First-principles data

1. CsCl-type LiPd, (111) in-plane biaxial strain of +1%: DFT-r2SCAN lattice constant a 2.973 Å, density 7.165 g/cm³, mean distance to the nearest neighbour 2.545 Å, shortest distance from Pd to its first shell of neighbours 2.545 Å, longest distance from Pd to its first shell of neighbours 2.584 Å, strain normal to the (111) plane -0.699 %; vs expt.: unstrained LiPd (Pm-3m): a = 2.977 Å (diffraction)
2. Ga$_7$AlP$_8$ (#160): DFT-HSE06 computed smallest direct gap 2.572 eV
3. MoRu$_2$Co (#123): DFT-PBEsol volume 13.0 Å³/atom
4. CaCu$_2$In (#225): AM05 density of states within about 0.2 eV of the Fermi level 0.467 states/eV per atom, mean Fermi velocity 7.312 10⁵ m/s
5. B11 TiAu (#129), uniaxial [001] strain of +0.8%: DFT-PBEsol density of states within about 0.2 eV of the Fermi level 0.521 states/eV per atom, mean Fermi velocity 4.269 10⁵ m/s, energy relative to the unstrained cell 0.430 meV/atom, uniaxial stress, positive in tension 1.024 GPa
6. L10 CoPt (P4/mmm), -1.2% uniaxial strain along [110]: DFT-r2SCAN net magnetic moment 1.21 μB/atom; vs expt.: unstrained CoPt (P4/mmm): net moment 1.2 μB/atom
7. Ca$_2$V$_2$O$_7$ (#12): DFT-PBEsol static dielectric constant 9.6
8. Rb3RhH6 (Fm-3m): HISS+SOC computed smallest direct gap 5.175 eV
9. Mg2CdZn2Se5 (R3m), +1.5% biaxial strain in the (0001) plane, other dimensions held: DFT-PBEsol energy relative to the unstrained cell 4.202 meV/atom, mean in-plane stress, positive in tension 1.744 GPa
10. Rb$_2$HgF$_5$ (#123): DFT-HSE06 computed band gap 0.00 eV
11. LaTa$_2$Ru$_3$ (#123): r2SCAN+SOC volume 17.9 Å³/atom
12. InGa$_6$AlN$_8$ (#111): DFT-r2SCAN volume 11.7 Å³/atom
13. ScZrAl (#107): DFT-r2SCAN density of states within about 0.2 eV of the Fermi level 0.729 states/eV per atom, mean Fermi velocity 3.471 10⁵ m/s, shear modulus (Hill average) 43.33 GPa, Young's modulus (Hill average) 111.6 GPa, elastic constant C11 145.7 GPa, elastic constant C12 32.81 GPa
14. TiIr$_2$In (#139): DFT-PBEsol (remark: without LO-TO splitting) highest zone-center phonon frequency 248 cm-1
15. Ga$_2$AlIn$_5$N$_8$ (#1): DFT-r2SCAN (remark: doubtful) static dielectric constant 11.7
16. YZnGa (#186): DFT-HSE06 density of states within about 0.2 eV of the Fermi level 0.110 states/eV per atom, shear modulus (Hill average) 64.59 GPa, Young's modulus (Hill average) 151.4 GPa, elastic constant C11 165.8 GPa, elastic constant C12 43.94 GPa, elastic constant C13 38.52 GPa
17. Cs3RbNa4Se2Te2 (I4mm): DFT-r2SCAN computed band gap 2.56 eV
18. NiAl$_2$ (#225): DFT-HSE06 formation energy -0.48 eV/atom
19. Ba$_2$SeF$_2$ (#139): DFT-HSE06 volume 24.4 Å³/atom
20. CaAuSi (#129): MACE-MPA-0 (machine-learned potential) formation energy -0.50 eV/atom
21. AlB2-type YB$_2$: PET-OMAD-S (machine-learned potential) volume 11.8 Å³/atom; vs expt.: volume 11.98 Å³/atom (diffraction)
22. La6P2SeS3 (C2): vdW-DF-C09 (remark: doubtful: it includes the strain energy of another functional's geometry) formation energy -2.12 eV/atom
23. In4GaP3Sb2 (R3m), +0.8% biaxial strain in the (11-20) plane: DFT-r2SCAN (remark: without LO-TO splitting) highest zone-center phonon frequency 316 cm-1
24. lanthanum zirconium bismuth oxide LaZrBiO6 (P312, No. 149): DFT-r2SCAN (remark: without LO-TO splitting) highest zone-center phonon frequency 625 cm-1
25. Cs$_2$Na$_2$Cd$_2$Te$_3$Se (#5): DD-RSH-CAM computed band gap 2.58 eV
26. BaSrCaF$_6$ (#44): AM05 (remark: doubtful: it includes the strain energy of another functional's geometry) energy of mixing from Ba2CaF6 and Sr2CaF6 in the Immm structure 9.151 meV/atom
27. B1 ScN, +3% biaxial (110) strain at constant perpendicular cell length: DFT-PBEsol density of states within about 0.2 eV of the Fermi level 0.025 states/eV per atom, energy relative to the unstrained cell 31.37 meV/atom, mean in-plane stress, positive in tension 14.10 GPa
28. 1T-HfSe2 (P-3m1), +0.5% uniaxial strain along [0001]: PET-OMat-S+D3(BJ) (machine-learned potential) volume 24.4 Å³/atom
29. Ba$_2$CuO$_2$F (#166), (0001) in-plane biaxial strain of +1%: r2SCAN+D3(BJ)-ATM lowest optical phonon at the zone centre (negative if imaginary) 53.40 cm⁻¹, mean electronic relative permittivity 3.523, long-wavelength refractive index (mean over directions) 1.877, birefringence (extraordinary less ordinary index) -0.128
30. CdHgZn$_2$Te$_4$ (#160): Stillinger-Weber (force field) lowest optical phonon at the zone centre (negative if imaginary) 30.80 cm⁻¹
31. rock-salt TaC (#225), (110) in-plane biaxial strain of -1.5%: DFT (LDA) lowest optical phonon at the zone centre (negative if imaginary) 576.7 cm⁻¹
32. Rh$_2$CuAl$_5$ (#6): MACE-MPA-0 (machine-learned potential) shear modulus (Hill average) 58.54 GPa, Young's modulus (Hill average) 153.5 GPa, Poisson's ratio (Hill average) 0.311, longitudinal speed of sound in a polycrystal 6.021 km/s, transverse speed of sound in a polycrystal 3.152 km/s, elastic Debye temperature 433.1 K